Crystal & Space group & System & Functional & Cell volume per atom [A^3/atom] & lab value \\
\hline
Ba1 O6 Sr5 & C2/m & - & MACE-MPA-0 (machine-learned potential) & 18.3 & - \\
CsCl-type RhIn & Pm-3m & biaxial ε∥ = +1%, (110) plane & OFR2 & 16.4 & unstrained RhIn (Pm-3m): volume 16.32 Å³/atom (diffraction) \\
ordered SnS0.2Te0.8 & R-3m & biaxial ε∥ = -1%, (10-10) plane & GAM & 34.6 & - \\
Ir1 Si1 Ti1 & Pnma & - & r2SCAN+SOC & 14.4 & - \\